Relaxed structures from a DFT study of Au on Al's site in MgAl2O4 (Fd-3m)

They can include metastable forms and reference structures, such as a clean host or a free molecule. Learned potentials proposed many of the starting structures, and made any amorphous part.

A periodic cell (Al23AuMg12O48), relaxed in r2SCAN with forces of up to 0.14 eV/Å left:
84
Lattice="-8.0847 -4.0424 4.0424 -4.0424 4.0424 8.0847 -4.0424 8.0847 -4.0424" pbc="T T T"
Al -4.006 6.21 -1.999
O -5.939 6.207 -1.932
O -9.898 4.037 -0.157
Al -8.03 4.047 -0.067
O -4.187 6.188 -0.091
O -6.006 7.975 -0.082
Al -2.044 2.039 -0.015
Al -6.07 6.068 -0.006
O -3.948 1.926 0.098
O -6.133 4.162 0.069
O -7.954 5.948 0.081
Mg -11.187 4.97 0.941
Mg -7.077 1.035 0.999
Mg -7.083 9.118 1.032
O -7.938 4.054 1.796
O -3.945 0.116 1.906
O -2.155 1.931 1.902
O -6.201 5.93 1.921
Al -2.042 0.026 2.028
O -10.156 1.979 1.972
Al -4.048 2.027 2.016
Al -6.055 4.026 2.002
Al -8.133 5.925 1.989
O -8.233 7.869 2.044
O -8.186 -0.088 2.13
Al -10.059 0.087 2.069
O -5.941 2.121 2.129
O -4.152 3.936 2.126
O -10.068 6.121 2.06
O -12.285 4.037 2.23
Mg -5.054 -1.023 3.022
Mg -5.084 7.06 3.028
Mg -9.034 3.133 3.094
O -8.336 5.65 3.793
O -8.223 -1.905 3.905
O -9.997 -0.088 3.941
O -4.148 2.127 3.934
O -5.941 3.912 3.933
O -10.084 7.869 3.895
Al -8.09 0.005 4.038
Al -6.052 2.015 4.046
Al -4.044 4.048 4.033
Al -10.139 5.924 3.995
Au -8.088 8.087 4.038
O -6.182 0.1 4.135
Al -12.195 4.046 4.097
O -7.957 1.915 4.17
O -10.332 4.054 4.19
O -12.047 5.948 4.174
O -6.092 8.307 4.183
O -7.851 10.512 4.278
Mg -11.096 9.118 5.045
Mg -11.128 1.035 5.051
Mg -7.071 5.017 5.057
O -7.993 0.1 5.946
O -3.944 4.184 5.931
O -10.207 5.93 5.927
Al -6.119 -0.073 6.009
O -6.149 1.862 5.979
O -12.058 4.163 5.994
O -7.943 8.307 6.034
Al -8.082 2.015 6.076
Al -10.125 4.026 6.073
Al -12.134 6.068 6.058
O -5.989 6.234 6.138
O -12.21 7.976 6.122
O -9.998 2.121 6.187
O -8.194 3.912 6.187
O -14.061 6.207 6.188
Mg -9.099 7.061 7.043
Mg -9.105 -1.023 7.074
Mg -5.069 3.08 7.059
O -12.219 6.189 7.941
O -8.193 2.127 7.98
O -10.002 3.937 7.976
Al -10.112 2.026 8.08
Al -8.095 4.048 8.084
Al -14.126 6.21 8.122
O -10.221 0.116 8.183
O -12.03 1.926 8.18
O -6.197 4.183 8.184
O -10.226 1.931 9.973
Al -10.1 0.026 10.086
Al -12.143 2.039 10.083

A periodic cell (Al23AuMg12O48, atomic moments summing to 1.9 μB), relaxed in r2SCAN with forces of up to 0.18 eV/Å left:
84
Lattice="-8.0847 -4.0424 4.0424 -4.0424 4.0424 8.0847 -4.0424 8.0847 -4.0424" pbc="T T T"
Al -4.005 6.128 -1.963
O -5.933 6.175 -1.923
O -9.958 3.968 -0.129
O -4.169 6.205 -0.066
O -5.983 7.972 -0.11
Al -2.029 2.027 -0.004
Al -8.057 4.048 -0.039
Al -6.07 6.069 -0.005
O -3.938 1.913 0.107
O -6.156 4.165 0.1
O -7.969 5.932 0.055
Mg -7.079 1.017 1.008
Mg -11.158 5.008 0.97
Mg -7.072 9.119 0.996
O -3.939 0.111 1.906
O -2.144 1.915 1.908
O -7.967 4.127 1.861
O -6.206 5.962 1.913
O -8.279 7.899 1.904
Al -2.031 0.005 2.02
O -10.171 1.967 1.956
Al -4.048 2.026 2.016
Al -6.066 4.047 2.012
Al -8.134 6.009 1.951
Al -10.057 0.051 2.071
O -5.953 2.137 2.124
O -4.158 3.941 2.126
O -10.052 6.128 2.076
O -8.17 -0.104 2.151
O -12.256 3.968 2.17
Mg -5.062 -1.007 3.025
Mg -5.049 7.06 3.018
Mg -9.065 3.087 3.062
O -8.284 5.947 3.844
O -10.224 7.899 3.848
O -8.21 -1.92 3.917
O -4.159 2.139 3.925
O -5.955 3.935 3.928
O -9.977 -0.104 3.958
Al -8.091 0.005 4.037
Al -6.068 2.024 4.036
Al -4.045 4.047 4.034
Al -10.177 6.009 3.994
Au -8.09 8.095 4.038
O -6.204 0.113 4.117
Al -12.167 4.047 4.071
O -7.971 1.93 4.157
O -10.266 4.127 4.161
O -12.073 5.932 4.158
O -5.955 8.281 4.226
O -7.898 10.229 4.23
Mg -11.119 1.017 5.049
Mg -7.068 5.044 5.06
Mg -11.132 9.119 5.056
O -8.011 0.113 5.924
O -3.939 4.159 5.944
O -10.215 5.962 5.922
Al -6.124 -0.041 6.004
O -6.173 1.891 5.955
O -12.028 4.165 5.972
Al -8.092 2.024 6.06
Al -10.116 4.047 6.062
Al -12.133 6.069 6.058
O -12.238 7.972 6.144
O -10.004 2.137 6.175
O -8.2 3.935 6.172
O -14.051 6.175 6.194
O -5.966 6.203 6.161
O -7.901 8.28 6.172
Mg -9.103 -1.007 7.066
Mg -5.071 3.049 7.057
Mg -9.109 7.06 7.079
O -8.203 2.139 7.969
O -10.002 3.941 7.97
O -12.194 6.205 7.958
Al -10.112 2.026 8.079
Al -8.094 4.047 8.082
Al -14.09 6.128 8.123
O -10.222 0.11 8.189
O -12.021 1.913 8.19
O -6.184 4.159 8.188
O -10.22 1.915 9.984
Al -10.108 0.005 10.097
Al -12.132 2.028 10.099

A periodic cell (Al23AuMg12O48, charge +2), relaxed in r2SCAN with forces of up to 0.18 eV/Å left:
84
Lattice="-8.0847 -4.0424 4.0424 -4.0424 4.0424 8.0847 -4.0424 8.0847 -4.0424" pbc="T T T"
Al -4.015 6.136 -1.944
O -5.914 6.165 -1.917
O -9.988 3.948 -0.102
O -4.144 6.173 -0.081
O -5.954 7.963 -0.111
Al -2.023 2.021 0.008
Al -8.065 4.042 -0.02
Al -6.062 6.063 0
O -3.925 1.91 0.108
O -6.172 4.163 0.113
O -7.978 5.954 0.082
Mg -7.044 1.004 1.017
Mg -11.134 5.067 0.992
Mg -7.032 9.138 0.97
O -3.923 0.104 1.905
O -10.208 1.914 1.915
O -2.134 1.908 1.912
O -7.981 4.135 1.903
Al -8.107 5.989 1.945
O -6.209 5.96 1.917
Al -2.024 0.008 2.015
Al -4.041 2.02 2.021
Al -6.056 4.033 2.028
O -8.181 -0.1 2.128
Al -10.037 0.018 2.089
O -5.948 2.132 2.131
O -12.227 3.947 2.139
O -4.158 3.936 2.137
O -9.999 6.17 2.126
O -8.218 7.949 2.063
Mg -5.058 -1.007 3.002
Mg -5.008 7.028 2.989
Mg -9.075 3.017 3.051
O -8.203 -1.9 3.922
O -9.996 -0.099 3.945
O -4.156 2.129 3.934
O -5.956 3.928 3.936
O -8.222 6.101 3.905
O -10.066 7.949 3.911
Al -8.085 0 4.041
Al -6.059 2.019 4.034
Al -4.041 4.04 4.043
Al -10.182 5.989 4.019
Au -8.087 8.083 4.044
O -6.17 0.097 4.138
Al -12.145 4.042 4.062
O -10.223 4.135 4.145
O -12.044 5.955 4.149
O -7.964 1.899 4.162
O -6.104 8.218 4.173
O -7.946 10.065 4.181
Mg -11.108 1.004 5.083
Mg -7.032 5.019 5.093
Mg -11.158 9.139 5.095
O -10.209 5.961 5.918
Al -6.135 -0.021 5.992
O -7.988 0.096 5.955
O -6.165 1.873 5.961
O -12.012 4.164 5.955
O -3.935 4.154 5.958
O -7.945 8.218 6.028
Al -8.09 2.019 6.067
Al -10.097 4.034 6.07
Al -12.126 6.063 6.065
O -9.993 2.133 6.178
O -8.189 3.928 6.169
O -14.044 6.165 6.21
O -5.959 6.207 6.166
O -12.238 7.963 6.172
Mg -5.092 3.06 7.034
Mg -9.123 -1.007 7.068
Mg -9.135 7.03 7.117
O -8.191 2.129 7.969
O -9.988 3.936 7.968
O -12.208 6.172 7.981
Al -10.104 2.02 8.085
Al -8.083 4.041 8.085
Al -14.071 6.135 8.108
O -10.221 0.104 8.202
O -12.017 1.909 8.2
O -6.167 4.154 8.191
O -10.215 1.907 9.991
Al -10.111 0.007 10.1
Al -12.118 2.021 10.102

A periodic cell (Al23AuMg12O48, charge -2), relaxed in r2SCAN with forces of up to 0.12 eV/Å left:
84
Lattice="-8.0847 -4.0424 4.0424 -4.0424 4.0424 8.0847 -4.0424 8.0847 -4.0424" pbc="T T T"
Al -6.062 8.088 -1.982
Al -3.965 6.134 -1.91
O -5.937 6.198 -1.886
O -3.809 4.288 -1.769
O -9.865 4 -0.158
O -6.003 7.976 -0.067
Al -2.017 2.016 -0.01
Al -8.013 4.046 -0.045
O -7.921 5.891 0.037
Al -6.061 6.071 0.019
O -4.176 6.231 -0.008
O -3.931 1.895 0.11
O -6.113 4.153 0.102
Mg -11.182 4.883 0.932
Mg -7.084 1.002 1.015
Mg -7.11 9.09 1.057
O -8.347 7.819 1.733
O -7.927 4.113 1.848
O -3.936 0.102 1.92
O -2.134 1.912 1.918
O -6.183 5.95 1.926
Al -10.107 0.043 2.012
O -10.119 1.988 1.996
Al -4.035 2.016 2.02
Al -6.051 4.049 2.005
O -10.084 6.036 2.022
Al -8.133 6.027 1.993
O -8.178 -0.134 2.135
O -5.939 2.131 2.119
O -4.136 3.929 2.125
O -12.271 3.998 2.254
Mg -5.034 -1.028 3.078
Mg -9.048 3.145 3.068
Mg -5.105 7.093 3.074
O -10.475 7.758 3.748
O -8.319 5.916 3.819
O -8.201 -1.964 3.904
O -4.154 2.134 3.928
O -5.945 3.936 3.924
O -9.951 -0.14 3.957
Al -8.109 0 4
Al -6.077 2.019 4.024
Al -4.032 4.038 4.031
Al -10.145 5.972 3.972
Au -8.59 8.667 3.998
O -6.25 0.113 4.055
O -7.982 1.947 4.13
Al -12.185 4.042 4.121
O -10.284 4.096 4.195
O -12.097 5.879 4.202
O -5.977 8.322 4.232
O -7.752 10.574 4.323
Mg -11.107 0.995 5.013
Mg -7.108 5.079 5.013
Mg -11.077 9.102 5.03
Al -6.136 -0.117 5.945
O -8.041 0.11 5.858
O -6.195 1.901 5.91
O -3.92 4.146 5.932
O -10.201 5.945 5.936
Al -8.088 2.012 6.036
O -12.025 4.154 6.024
Al -10.118 4.039 6.074
Al -12.113 6.063 6.065
O -12.193 7.963 6.122
Al -14.111 8.083 6.058
O -9.998 2.123 6.176
O -8.194 3.93 6.173
O -14.037 6.182 6.195
O -5.966 6.167 6.154
Mg -9.065 7.075 7.046
Mg -9.036 -1.022 7.076
Mg -5.065 3.036 7.057
O -8.187 2.129 7.962
O -9.989 3.926 7.983
O -12.151 6.211 7.954
Al -10.099 2.013 8.078
Al -8.08 4.034 8.088
Al -14.052 6.114 8.143
O -10.198 0.101 8.181
O -12.012 1.903 8.184
O -6.18 4.146 8.204
O -10.201 1.912 9.979
Al -12.13 2.013 10.094

A periodic cell (Al23AuMg12O48, charge -4), relaxed in r2SCAN with forces of up to 0.19 eV/Å left:
84
Lattice="-8.0847 -4.0424 4.0424 -4.0424 4.0424 8.0847 -4.0424 8.0847 -4.0424" pbc="T T T"
O -5.95 6.188 -1.929
Al -3.957 6.157 -1.923
O -3.693 4.462 -1.338
O -9.911 4.003 -0.182
Al -8.005 4.087 -0.133
O -6.09 8.014 -0.112
Al -1.985 1.99 0.029
O -6.1 4.191 0.004
O -7.964 5.932 0.005
Al -6.093 6.083 -0.005
O -4.292 6.334 0.04
O -3.942 1.892 0.089
Mg -7.325 0.974 0.94
Mg -11.127 4.88 1.012
Mg -7.149 9.111 1.061
O -7.91 4.044 1.687
O -8.307 7.842 1.837
O -3.985 0.099 1.892
O -2.178 1.894 1.923
Al -6.08 4.018 1.929
O -6.219 5.923 1.896
Al -2.065 -0.01 2.039
Al -4.092 2.012 1.988
O -10.112 2.137 2.038
Al -8.144 5.983 1.99
O -10.1 6.114 2.04
Al -10.099 8.039 2.042
Al -10.053 0.055 2.081
O -5.989 2.095 2.088
O -4.17 3.921 2.08
O -12.324 4.005 2.225
O -8.06 -0.198 2.302
Mg -5.1 -0.999 3.053
Mg -8.996 3.32 3.145
Mg -5.226 7.106 3.148
O -8.498 5.242 3.65
O -10.267 7.839 3.844
O -4.181 2.14 3.906
O -5.96 3.93 3.904
O -8.149 -2.025 4.001
Al -6.094 2.031 4.031
Al -4.076 4.05 4.007
Al -10.154 5.978 3.985
O -9.852 -0.186 4.065
Al -8.042 -0.037 4.102
Al -12.272 4.081 4.132
O -6.198 0.141 4.157
O -7.973 1.96 4.171
O -10.456 4.038 4.231
O -12.131 5.932 4.173
Au -7.714 7.547 4.339
O -7.826 10.315 4.312
Mg -11.197 0.979 4.832
Mg -7.121 5.155 5.01
Mg -11.076 9.11 4.984
O -7.988 0.139 5.949
O -3.924 4.118 5.937
O -10.231 5.925 5.906
O -6.163 1.924 5.979
Al -8.108 2.034 6.049
O -12.136 4.189 6.036
Al -12.14 6.087 6.043
O -12.253 8.018 6.043
Al -10.21 4.017 6.059
O -10.052 2.095 6.153
O -8.233 3.932 6.178
O -14.065 6.186 6.195
O -5.873 6.09 6.271
Mg -9.012 7.096 6.933
Mg -9.094 -1.004 7.042
Mg -5.018 3.013 7.125
O -12.074 6.35 7.835
O -8.234 2.14 7.959
O -10.06 3.922 7.97
Al -10.154 2.014 8.052
Al -8.136 4.049 8.064
O -10.25 0.098 8.156
O -12.051 1.892 8.201
O -6.208 4.118 8.216
Al -14.058 6.159 8.188
O -13.407 4.49 8.472
O -10.215 1.892 9.967
Al -10.1 -0.01 10.075
Al -12.11 1.99 10.16

A periodic cell (Al23AuMg12O48, charge -3, atomic moments summing to 0.7 μB), relaxed in r2SCAN with forces of up to 0.11 eV/Å left:
84
Lattice="-8.0847 -4.0424 4.0424 -4.0424 4.0424 8.0847 -4.0424 8.0847 -4.0424" pbc="T T T"
Al -3.997 6.149 -1.959
Al -6.071 8.105 -1.951
O -5.947 6.215 -1.875
O -3.813 4.293 -1.777
O -9.799 4.052 -0.19
Al -7.983 4.047 -0.073
Al -2.013 2.014 -0.006
O -7.903 5.88 0.027
Al -6.063 6.073 0.024
O -4.188 6.225 -0.003
O -6.036 7.968 -0.022
O -3.931 1.899 0.117
O -6.093 4.149 0.104
Mg -11.222 4.784 0.903
Mg -7.096 1.005 1.013
Mg -7.14 9.096 1.107
O -8.385 7.766 1.664
O -7.919 4.095 1.83
O -3.941 0.114 1.933
O -2.132 1.932 1.933
O -6.19 5.943 1.938
Al -10.109 0.053 2.014
O -10.124 1.988 2.003
Al -4.031 2.025 2.029
Al -6.048 4.049 2.005
O -10.108 5.988 2.001
Al -8.164 5.992 1.971
O -8.175 -0.137 2.136
O -5.937 2.133 2.115
O -4.132 3.935 2.131
O -12.313 4.038 2.328
Mg -5.033 -1.029 3.102
Mg -9.066 3.174 3.059
Mg -5.107 7.08 3.086
O -10.644 7.703 3.695
O -8.347 5.87 3.801
O -8.205 -1.971 3.903
O -9.96 -0.14 3.943
O -4.157 2.135 3.936
O -5.944 3.941 3.919
Au -8.464 8.649 3.912
Al -8.115 0.003 3.988
O -6.267 0.123 4.049
Al -6.087 2.023 4.021
Al -4.025 4.033 4.041
Al -10.182 5.972 3.96
O -7.995 1.969 4.105
Al -12.21 4.03 4.157
O -10.305 4.086 4.209
O -12.144 5.84 4.249
O -5.924 8.338 4.245
O -7.704 10.862 4.4
Mg -11.106 0.995 5.008
Mg -7.114 5.072 5.009
Mg -10.999 9.092 4.975
O -8.078 0.138 5.814
O -6.223 1.925 5.888
O -3.919 4.145 5.931
O -10.201 5.944 5.938
Al -6.158 -0.116 5.966
Al -8.096 2.021 6.023
Al -10.125 4.045 6.078
O -12.025 4.139 6.057
Al -12.117 6.063 6.077
O -5.973 6.168 6.144
O -12.155 7.966 6.098
Al -14.085 8.098 6.054
O -10.004 2.131 6.177
O -8.205 3.938 6.174
O -14.038 6.199 6.211
Mg -9.058 7.075 7.035
Mg -8.961 -1.007 7.101
Mg -5.044 2.979 7.096
O -8.185 2.136 7.961
O -9.985 3.933 7.988
O -12.147 6.221 7.951
Al -10.09 2.016 8.081
Al -8.075 4.033 8.094
Al -14.087 6.152 8.147
O -10.187 0.105 8.181
O -12.007 1.898 8.187
O -6.187 4.155 8.21
O -10.197 1.923 9.975
Al -12.132 2.006 10.099

A periodic cell (Al23AuMg12O48, charge -1, atomic moments summing to 0.9 μB), relaxed in r2SCAN with forces of up to 0.11 eV/Å left:
84
Lattice="-8.0847 -4.0424 4.0424 -4.0424 4.0424 8.0847 -4.0424 8.0847 -4.0424" pbc="T T T"
Al -3.994 6.179 -1.981
O -5.938 6.196 -1.93
O -9.887 4.024 -0.165
Al -8.022 4.047 -0.074
O -4.192 6.209 -0.062
O -6.017 7.973 -0.083
Al -2.036 2.035 -0.012
Al -6.07 6.069 -0.004
O -3.945 1.919 0.101
O -6.122 4.164 0.073
O -7.946 5.926 0.051
Mg -11.195 4.92 0.933
Mg -7.093 1.031 1.003
Mg -7.1 9.106 1.04
O -7.932 4.07 1.791
O -3.948 0.113 1.909
O -2.154 1.925 1.907
O -6.201 5.941 1.921
O -8.289 7.845 1.909
Al -2.039 0.015 2.035
O -10.136 2.008 1.993
Al -4.049 2.026 2.016
Al -6.058 4.037 1.998
Al -8.148 5.957 1.97
O -10.089 6.088 2.038
Al -10.061 0.092 2.066
O -5.943 2.126 2.125
O -4.149 3.938 2.123
O -8.169 -0.1 2.154
O -12.293 4.025 2.241
Mg -5.057 -1.022 3.04
Mg -5.093 7.074 3.046
Mg -9.03 3.171 3.097
O -8.35 5.652 3.779
O -10.219 7.845 3.838
O -8.218 -1.928 3.91
O -4.152 2.134 3.931
O -5.942 3.922 3.929
O -9.975 -0.1 3.958
Al -8.09 0.004 4.038
Al -6.061 2.017 4.044
Al -4.043 4.047 4.032
Al -10.158 5.957 3.982
Au -8.088 8.09 4.034
O -6.205 0.11 4.116
Al -12.201 4.047 4.106
O -7.964 1.937 4.164
O -10.336 4.07 4.196
O -12.077 5.926 4.182
O -5.962 8.334 4.235
O -7.83 10.533 4.298
Mg -11.124 1.031 5.036
Mg -7.08 5.037 5.048
Mg -11.086 9.105 5.028
O -8.012 0.11 5.921
O -3.94 4.172 5.931
O -10.208 5.942 5.928
Al -6.119 -0.081 6.008
O -6.161 1.878 5.969
O -12.053 4.162 6.006
Al -8.083 2.018 6.067
Al -10.13 4.038 6.07
Al -12.133 6.067 6.059
O -5.98 6.218 6.147
O -12.211 7.973 6.11
O -10.002 2.127 6.185
O -8.199 3.922 6.186
O -14.059 6.197 6.19
O -7.892 8.333 6.163
Mg -9.081 7.074 7.034
Mg -9.088 -1.022 7.071
Mg -5.059 3.056 7.069
O -12.188 6.211 7.935
O -8.197 2.133 7.976
O -10.004 3.939 7.979
Al -10.112 2.026 8.08
Al -8.096 4.047 8.085
Al -14.109 6.178 8.134
O -10.218 0.113 8.18
O -12.027 1.919 8.182
O -6.197 4.173 8.188
O -10.222 1.925 9.974
Al -10.092 0.015 10.088
Al -12.14 2.035 10.092

A periodic cell (Al23AuMg12O48, charge +1, atomic moments summing to 0.9 μB), relaxed in r2SCAN with forces of up to 0.79 eV/Å left:
84
Lattice="-8.0847 -4.0424 4.0424 -4.0424 4.0424 8.0847 -4.0424 8.0847 -4.0424" pbc="T T T"
Al -4.017 6.171 -1.973
O -5.934 6.188 -1.926
O -9.959 3.989 -0.126
O -4.166 6.187 -0.09
O -5.975 7.974 -0.105
Al -2.037 2.033 -0.005
Al -8.06 4.048 -0.035
Al -6.069 6.069 -0.006
O -3.941 1.921 0.101
O -6.163 4.164 0.093
O -7.972 5.951 0.082
Mg -7.065 1.02 1.005
Mg -11.156 5.045 0.972
Mg -7.057 9.13 0.99
O -3.938 0.112 1.904
O -10.191 1.941 1.937
O -2.146 1.923 1.905
O -7.971 4.106 1.863
O -6.204 5.949 1.914
Al -2.036 0.02 2.017
Al -4.048 2.026 2.015
Al -6.061 4.033 2.014
Al -8.121 5.969 1.967
O -8.231 7.916 2.027
O -8.186 -0.092 2.129
Al -10.05 0.048 2.078
O -5.95 2.13 2.127
O -4.159 3.94 2.128
O -10.034 6.153 2.094
O -12.253 3.99 2.168
Mg -5.058 -1.01 3.013
Mg -5.046 7.051 3.005
Mg -9.069 3.052 3.059
O -8.217 -1.9 3.91
O -9.999 -0.092 3.942
O -4.156 2.133 3.93
O -5.953 3.923 3.932
O -8.277 5.893 3.851
O -10.101 7.916 3.897
Al -8.091 0.005 4.037
Al -6.06 2.02 4.036
Al -4.046 4.048 4.034
Al -10.161 5.968 4.007
Au -8.093 8.068 4.032
O -6.183 0.102 4.134
Al -12.163 4.048 4.068
O -7.965 1.91 4.163
O -10.265 4.106 4.157
O -12.045 5.951 4.156
O -6.084 8.267 4.18
O -7.903 10.279 4.225
Mg -11.123 1.02 5.063
Mg -7.053 5.018 5.074
Mg -11.138 9.13 5.071
O -7.994 0.102 5.945
O -3.944 4.171 5.942
O -10.213 5.949 5.924
Al -6.129 -0.04 5.998
O -6.163 1.874 5.965
O -12.035 4.164 5.965
O -7.948 8.267 6.043
Al -8.092 2.02 6.068
Al -10.114 4.033 6.067
Al -12.133 6.069 6.059
O -10.001 2.13 6.178
O -8.196 3.923 6.175
O -14.054 6.189 6.194
O -5.976 6.219 6.152
O -12.232 7.973 6.152
Mg -5.084 3.075 7.043
Mg -9.115 -1.011 7.07
Mg -9.123 7.051 7.082
O -8.198 2.133 7.972
O -10 3.94 7.969
O -12.218 6.187 7.961
Al -10.112 2.026 8.079
Al -8.094 4.048 8.082
Al -14.101 6.17 8.111
O -10.224 0.112 8.189
O -12.027 1.921 8.187
O -6.185 4.171 8.184
O -10.222 1.923 9.982
Al -10.111 0.02 10.092
Al -12.132 2.033 10.09

A periodic cell (Al23AuMg12O48, charge +2), relaxed in HSE06 with forces of up to 0.31 eV/Å left:
84
Lattice="-8.0847 -4.0424 4.0424 -4.0424 4.0424 8.0847 -4.0424 8.0847 -4.0424" pbc="T T T"
Al -4.021 6.135 -1.946
O -5.918 6.166 -1.916
O -9.988 3.944 -0.102
O -4.145 6.173 -0.087
O -5.952 7.963 -0.112
Al -2.023 2.02 0.008
Al -8.065 4.041 -0.019
Al -6.062 6.063 0
O -3.925 1.91 0.11
O -6.172 4.162 0.113
O -7.978 5.952 0.087
Mg -7.046 1.004 1.016
Mg -11.131 5.067 0.995
Mg -7.031 9.139 0.966
O -3.924 0.104 1.905
O -10.214 1.909 1.912
O -2.134 1.907 1.911
O -7.981 4.139 1.904
Al -8.104 5.99 1.946
O -6.207 5.959 1.916
Al -2.026 0.008 2.015
Al -4.041 2.02 2.021
Al -6.055 4.032 2.028
O -8.183 -0.099 2.131
Al -10.034 0.015 2.092
O -5.948 2.132 2.131
O -12.227 3.944 2.138
O -4.158 3.936 2.137
O -9.995 6.174 2.131
O -8.21 7.955 2.08
Mg -5.057 -1.007 3.004
Mg -9.078 3.017 3.047
Mg -5.007 7.029 2.99
O -8.203 -1.901 3.923
O -9.995 -0.099 3.943
O -4.157 2.13 3.933
O -5.956 3.928 3.936
O -8.214 6.121 3.911
O -10.047 7.954 3.916
Al -8.083 -0.001 4.043
Al -6.06 2.02 4.034
Al -4.041 4.041 4.042
Al -10.179 5.99 4.023
Au -8.089 8.085 4.043
O -6.171 0.097 4.142
Al -12.144 4.041 4.06
O -10.221 4.139 4.145
O -12.038 5.952 4.148
O -7.965 1.899 4.161
O -6.122 8.212 4.169
O -7.952 10.046 4.173
Mg -11.109 1.004 5.08
Mg -7.032 5.018 5.094
Mg -11.159 9.139 5.095
O -10.21 5.959 5.919
Al -6.134 -0.017 5.992
O -7.984 0.097 5.955
O -6.166 1.876 5.96
O -12.013 4.162 5.954
O -3.934 4.155 5.957
O -7.955 8.212 6.005
Al -8.091 2.02 6.066
Al -10.098 4.032 6.07
Al -12.126 6.063 6.064
O -9.994 2.133 6.178
O -8.19 3.928 6.17
O -14.042 6.166 6.208
O -5.959 6.207 6.167
O -12.238 7.964 6.173
Mg -5.092 3.064 7.033
Mg -9.121 -1.007 7.069
Mg -9.136 7.028 7.118
O -8.193 2.13 7.969
O -9.989 3.936 7.968
O -12.213 6.173 7.98
Al -10.104 2.02 8.085
Al -8.084 4.041 8.086
Al -14.071 6.136 8.105
O -10.221 0.104 8.202
O -12.016 1.91 8.2
O -6.168 4.155 8.191
O -10.215 1.907 9.992
Al -10.111 0.008 10.1
Al -12.118 2.02 10.103

A periodic cell (Al23AuMg12O48, charge +1, net moment 1 μB), relaxed in HSE06:
84
Lattice="-8.0847 -4.0424 4.0424 -4.0424 4.0424 8.0847 -4.0424 8.0847 -4.0424" pbc="T T T"
Al -4.02 6.166 -1.979
O -5.935 6.188 -1.925
O -9.959 3.985 -0.124
O -4.166 6.186 -0.096
O -5.976 7.973 -0.104
Al -2.036 2.032 -0.005
Al -8.06 4.047 -0.036
Al -6.069 6.069 -0.005
O -3.939 1.92 0.102
O -6.163 4.164 0.094
O -7.973 5.951 0.085
Mg -7.065 1.02 1.004
Mg -11.154 5.045 0.974
Mg -7.059 9.129 0.991
O -3.937 0.113 1.903
O -10.193 1.937 1.935
O -2.146 1.92 1.905
O -7.972 4.11 1.864
O -6.204 5.949 1.914
Al -2.036 0.018 2.018
Al -4.048 2.026 2.016
Al -6.061 4.034 2.014
Al -8.119 5.971 1.968
O -8.189 -0.092 2.129
Al -10.053 0.045 2.075
O -5.95 2.132 2.127
O -4.16 3.939 2.129
O -10.031 6.157 2.097
O -8.225 7.922 2.056
O -12.252 3.985 2.168
Mg -5.058 -1.011 3.012
Mg -5.045 7.05 3.006
Mg -9.07 3.049 3.058
O -8.216 -1.9 3.911
O -9.999 -0.092 3.939
O -4.157 2.132 3.929
O -5.953 3.922 3.931
O -8.272 5.916 3.856
O -10.072 7.922 3.903
Al -8.091 0.005 4.037
Al -6.06 2.02 4.037
Al -4.046 4.047 4.034
Al -10.16 5.971 4.009
Au -8.092 8.091 4.036
O -6.182 0.101 4.136
Al -12.163 4.047 4.068
O -7.965 1.91 4.163
O -10.264 4.11 4.156
O -12.043 5.951 4.155
O -6.11 8.257 4.172
O -7.909 10.263 4.219
Mg -11.123 1.02 5.062
Mg -7.054 5.016 5.074
Mg -11.136 9.129 5.069
O -7.992 0.102 5.946
O -3.942 4.172 5.941
O -10.213 5.949 5.924
Al -6.127 -0.036 6
O -6.163 1.877 5.964
O -12.034 4.164 5.965
O -7.955 8.257 6.018
Al -8.091 2.02 6.068
Al -10.114 4.034 6.067
Al -12.133 6.069 6.058
O -10 2.132 6.178
O -8.197 3.922 6.175
O -14.052 6.188 6.193
O -5.976 6.218 6.152
O -12.232 7.973 6.152
Mg -5.085 3.078 7.043
Mg -9.116 -1.01 7.07
Mg -9.122 7.05 7.083
O -8.198 2.132 7.971
O -9.999 3.939 7.968
O -12.224 6.186 7.962
Al -10.112 2.026 8.079
Al -8.093 4.047 8.082
Al -14.107 6.166 8.108
O -10.225 0.113 8.191
O -12.025 1.92 8.188
O -6.186 4.172 8.186
O -10.223 1.92 9.982
Al -10.11 0.018 10.092
Al -12.133 2.032 10.092
